NbPt2Se6 in C2/m by PBE+D3(BJ) => average volume per atom 21.2 Å3/atom
GeSi11 in #156, in the SnSi11 lattice by DFT-PBEsol => C33 170.1 GPa, C44 53.77 GPa, Poisson's ratio (Voigt–Reuss–Hill average) 0.194, polycrystalline longitudinal sound velocity 7.886 km s⁻¹, transverse sound velocity vt of the polycrystalline aggregate 4.858 km s⁻¹, Debye temperature ΘD from the average sound velocity 577.9 K
Sc2Al3BN6 in #156 by LAK => computed E_gap 2.98 eV
VNbSe4 in #14 by DFT (r2SCAN) => density of states within about 0.4 eV of the Fermi energy 0.431 states/eV per atom, near-EF spin polarization 77.34 %
zinc-blende GaP in F-43m by DFT-PBE => density ρ 4.017 g/cc, average nearest-neighbor distance ⟨dNN⟩ 2.382 angstrom, lattice parameter a 5.501 angstrom, ⟨d⟩ from the Ga site to its 4 NNs 2.382 angstrom [measured: density = 4.129 g/cm³ (zincblende), a = 5.451 Å (cubic, 300 K)]
Cs2GeCl6 in #225 by DFT-PBE => average volume per atom 32.9 Å3/atom [measured: volume = 29.56 Å³/atom (diffraction)]
NaCl-type LiH, (001) in-plane biaxial strain of +1% by DFT-PBEsol => strain energy 0.211 meV/atom, direction-averaged in-plane stress σip (positive for tension) 0.950 GPa
IrPt in #12, pressure: 8 GPa by DFT-PBE => lattice parameter a 9.087 angstrom, unit-cell edge length b 2.758 angstrom, lattice constant c 4.757 angstrom, density ρ 21.91 g/cc, average nearest-neighbor distance ⟨dNN⟩ 2.690 angstrom, shortest Pt–neighbor distance in the first coordination shell 2.707 angstrom
Sr2CaO3 in P-3m1, -2.4% biaxial strain in the (0001) plane by rigid-ion Morse (force field) => strain energy 7.870 meV/atom, direction-averaged in-plane stress σip (positive for tension) -3.443 GPa
wurtzite BP by GFN1-xTB (tight binding) => compression modulus 163 GPa [measured: BP (zinc blende, F-43m): bulk modulus = 173 GPa (elastic measurements)]
RhCo11 in #25, pressure: 10 GPa by DFT-PBEsol => magnetic moment per atom 1.46 Bohr magnetons per atom
InGa2N3 in I-4m2 by r2SCAN+D3(BJ) (remark: doubtful) => mean electronic dielectric constant ε∞ 6.333, polarization-averaged long-wavelength refractive index 2.517 [measured: InGa2N3 (alloy, P63mc): electronic permittivity = 5.48 (film, NIR-UV spectroscopic ellipsometry)]
ScTaO4 in #4 by MACE-MPA-0 (machine-learned potential) => lowest zone-center optical phonon frequency (negative if imaginary) 105.3 cm^-1
ZrHfO4 in #115, in the ZrTiO4 lattice by DFT-PBEsol => average nearest-neighbor distance ⟨dNN⟩ 2.041 angstrom, ⟨d⟩ from the Hf site to its 4 NNs 2.036 angstrom
YCr6Ge6 in P6/mmm, +0.5% uniaxial strain along [0001] by PET-OMAD-S (machine-learned potential) => strain energy 0.326 meV/atom, applied uniaxial stress (σ > 0 for tension) 1.567 GPa
Si2CO6 in #21 by DFT (r2SCAN) (remark: doubtful) => hole eff. mass (directional harmonic avg.) 2.460 m_e
CaSnS2 in Cmmm by PET-OMat-S (machine-learned potential) (remark: doubtful: the cell's symmetry or starting geometry may have kept it from a lower structure) => average volume per atom 24.3 Å3/atom
In2GeHfO7 in Cm by DFT-PBE (remark: doubtful: it includes the strain energy of another functional's geometry) => E_f -2.03 eV/atom
schiavinatoite (BNbO4) by DFT (r2SCAN) => static dielectric constant κ 16.8
HfGeO4 in #113 by SevenNet-0 (machine-learned potential) => Voigt–Reuss–Hill shear modulus 100.2 GPa, isotropic Young's modulus in the Voigt–Reuss–Hill (VRH) scheme 257.1 GPa, C11 255.7 GPa, C12 150.4 GPa, C13 144.9 GPa, C33 426.1 GPa
Rh2NiCu2Al5 in #12, uniaxial [010] strain of +0.8% by RPBE => density of states within about 0.2 eV of the Fermi energy 0.333 states/eV per atom, strain energy 0.578 meV/atom, applied uniaxial stress (σ > 0 for tension) 1.561 GPa
In2PSb in P3m1, +1% uniaxial strain along [0001] by SevenNet-l3i5 (machine-learned potential) => lowest zone-center optical phonon frequency (negative if imaginary) 47.95 cm^-1
GaAlN2 in #26 by PBE+D3 => average volume per atom 11.0 Å3/atom
Ga2PAs in #31 by PET-OMat-S+D3(BJ) (machine-learned potential) => average volume per atom 21.5 Å3/atom
Sc2SeTe2, two-dimensional (2D) nanosheet, -1.2% in-plane uniaxial strain perpendicular to the shortest lattice vector by DFT-PBEsol => computed Eg^dir 0.944 eV
InGaSe2 in #23 by PET-MAD-S 1.6 (machine-learned potential) (remark: without LO-TO splitting) => highest-frequency Γ mode without LO–TO splitting 255 cm^-1
NiCu4 in #12, (001) in-plane biaxial strain of -3% by PET-OMAD-S (machine-learned potential) => average volume per atom 10.8 Å3/atom
LuNi2Si2 in I4/mmm, on the lattice of ScNi2Si2 by DFT-PBEsol => average nearest-neighbor distance ⟨dNN⟩ 2.379 angstrom, ⟨d⟩ from the Lu site to its 16 NNs 2.975 angstrom
Ge2Si in #225, in the Ni2Si lattice by PET-OMat-S (machine-learned potential) (remark: without LO-TO splitting) => highest-frequency Γ mode without LO–TO splitting 461 cm^-1
Co3PdSi4 in R3, +1.5% uniaxial strain along [0001] by DFT (r2SCAN) => density of states within about 0.2 eV of the Fermi energy 0.417 states/eV per atom, strain energy 2.086 meV/atom, applied uniaxial stress (σ > 0 for tension) 3.810 GPa
Zr4Co4BiSb3 in #215 by PET-OMat-S (machine-learned potential) => average volume per atom 19.2 Å3/atom
beta-SiC, (001) in-plane biaxial strain of +2% by DFT-PBEsol => density ρ 3.136 g/cc, average nearest-neighbor distance ⟨dNN⟩ 1.904 angstrom, shortest Si–neighbor distance in the first coordination shell 1.904 angstrom, maximum first-shell Si–neighbour separation r_max 1.904 angstrom, strain along the (001) plane normal -1.445 % [measured: unstrained SiC (β, F-43m): density = 3.16 g/cm³]